DFT results

Calculations on a neutral V(N) center in cubic Hf₃N₄ (I-43d) (N-rich case, periodic cell with 28 atoms) with DFT (PBE) (remark: doubtful: it includes the strain energy of another functional's geometry) yield a defect formation energy of 3.48 eV.
With TPSS, we obtain for α-cristobalite SiO₂(001) surface (8.9 Å slab) a calculated minimum vertical band gap of 4.068 eV. In experiments on bulk SiO2 (P42/mnm), the optical gap is 8.75 eV (single crystal, 290 K, optical absorption threshold).
With DFT (PBE), we obtain for a neutral Cu interstitial in AlGa3Sb4 (P-43m) (32-atom cell, from the pure elements) (remark: doubtful) a defect formation energy of 1.46 eV.
Calculations on trigonal ordered Hg₀.₅Zn₀.₅Te(11-20) surface (P3m1) (6.7 Å slab) with DFT (PBEsol) yield an average nearest-neighbor distance ⟨d_NN⟩ of 2.637 Å, a slab thickness between the outermost nuclei of 4.967 Å and a minimum distance between any two atoms of 2.573 Å.